Simulation summary

When LiVO2 (R-3m) is measured, a = 2.83, c = 14.87 Å (O3). Within r2SCANh, layered LiVO2 (No. 166) is found to have a unit-cell parameter a of 2.910 Å and a cell length c of 14.484 Å.
Experimentally, RuAl (Pm-3m) has a = 2.992 Å (quoted from Fleischer et al.). Within HSE, B2 RuAl (No. 221) is found to have a unit-cell parameter a of 2.972 Å.
Within HSE, Pd2HfGa (Fm-3m) is found to have a unit-cell parameter a of 6.382 Å.
In the lab, TmCd (Pm-3m) shows a = 3.66 Å. Within optB86b-vdW, B2 TmCd is found to have a unit-cell parameter a of 3.653 Å.
As measured, Zn3In2S6 (P3m1) has a = 3.87, c = 18.9 Å (X-ray diffraction). Zn3In2S6 (No. 156) was studied in HSE, where its unit-cell parameter a equals 3.896 Å and its cell length c equals 18.216 Å.
Experiment gives NiTe2 (P-3m1) a = 3.85 Å (hP3). Within DFT-LDA, 1T-NiTe2 is found to have a unit-cell parameter a of 3.799 Å and a cell length c of 5.106 Å.
Measurements on HfPtSn (F-43m) find a = 6.31 Å (diffraction). HfPtSn (No. 216) was studied in r2SCANh, where its unit-cell parameter a equals 6.333 Å.
Experimentally, RbAuCl4 (C2/c) has b = 5.902 Å (crystal structure determination, on the paper's own axes). Within r²SCAN, RbAuCl4 (C2/c) is found to have a unit-cell parameter a of 12.410 Å, a lattice parameter b of 5.896 Å, a cell length c of 9.958 Å and a beta of 101.34 deg.
Within B3LYP, Ba2CuTeO6 (C2/m) (remark: it relaxed far from the starting structure) is found to have a unit-cell parameter a of 10.808 Å, a lattice parameter b of 5.726 Å, a cell length c of 10.201 Å and a beta of 105.84 deg.
Cs2SnP2Se6 (P21/c) was studied in optB88-vdW, where its unit-cell parameter a equals 10.191 Å, its lattice parameter b equals 13.084 Å, its cell length c equals 10.974 Å and its beta equals 93.94 deg.
As measured, NaIO4 (I41/a) has a = 5.32, c = 11.93 Å (scheelite type). Within RPBE, scheelite-type NaIO4 (No. 88) is found to have a unit-cell parameter a of 5.560 Å and a cell length c of 13.127 Å.
Measurements on HoPO4 (I41/amd) find a = 6.892, c = 6.034 Å (powder X-ray diffraction). Within SCAN, zircon-type HoPO4 is found to have a unit-cell parameter a of 6.835 Å and a cell length c of 5.982 Å.
As measured, BeO (P63mc) has a = 2.698, c = 4.376 Å (wurtzite). Within GGA-PBEsol, wurtzite BeO (No. 186) is found to have a unit-cell parameter a of 2.693 Å and a cell length c of 4.373 Å.
In experiments on ZnF2 (P42/mnm), a = 4.7, c = 3.13 Å (rutile). rutile ZnF2 was studied in OFR2, where its unit-cell parameter a equals 4.697 Å and its cell length c equals 3.124 Å.
In the lab, B6P (R-3m) shows a = 5.99, c = 11.84 Å (rhombohedral). Within r²SCAN, B6P (R-3m) is found to have a unit-cell parameter a of 5.980 Å and a cell length c of 11.829 Å.
Experimentally, FeB (Pnma) has a = 5.502, b = 2.948, c = 4.06 Å (300 K, diffraction, on the paper's own axes). Within B3LYP, B27 FeB is found to have a unit-cell parameter a of 5.722 Å, a lattice parameter b of 2.973 Å and a cell length c of 4.261 Å.
In experiments on FeBO3 (R-3c), a = 4.628, c = 14.488 Å (calcite type, 298 K, X-ray powder diffraction). calcite-type FeBO3 (R-3c) was studied in GGA-PBEsol, where its unit-cell parameter a equals 4.609 Å and its cell length c equals 14.345 Å.
When Zn2SiO4 (R-3) is measured, a = 13.96, c = 9.35 Å (S1_3 type). Within B3LYP, α-Zn2SiO4 is found to have a unit-cell parameter a of 14.077 Å and a cell length c of 9.387 Å.
Experiment gives Ba4Cu3Ge20 (Pm-3n) a = 10.676 Å (diffraction). type-I clathrate Ba4Cu3Ge20 was studied in RPBE, where its unit-cell parameter a equals 10.925 Å.
In the lab, RbCoF3 (Pm-3m) shows a = 4.127 Å. cubic perovskite RbCoF3 was studied in AM05, where its unit-cell parameter a equals 4.104 Å.
As measured, Pb7Bi4Se13 (C2/m) has a = 13.991, b = 4.262, c = 23.432 Å (300 K, on the paper's own axes). Within rVV10, Pb7Bi4Se13 (No. 12) is found to have a unit-cell parameter a of 14.355 Å, a lattice parameter b of 4.309 Å, a cell length c of 23.972 Å and a beta of 96.84 deg.
Measurements on CuTe (Pmmn) find a = 3.1, b = 4.02, c = 6.86 Å (diffraction, on the paper's own axes). Within BLYP, vulcanite CuTe is found to have a unit-cell parameter a of 3.897 Å, a lattice parameter b of 3.924 Å and a cell length c of 13.626 Å.
Experiment gives Tl6SeI4 (P4/mnc) a = 9.18, c = 9.68 Å. Tl6SeI4 (No. 128) was studied in PBE0, where its unit-cell parameter a equals 9.448 Å and its cell length c equals 10.011 Å.
Measurements on Ba2GdInTe5 (Cmc21) find a = 4.501 Å (153 K, X-ray diffraction, on the paper's own axes). Ba2GdInTe5 (No. 36) was studied in r2SCAN0, where its unit-cell parameter a equals 4.569 Å, its lattice parameter b equals 20.525 Å and its cell length c equals 14.281 Å.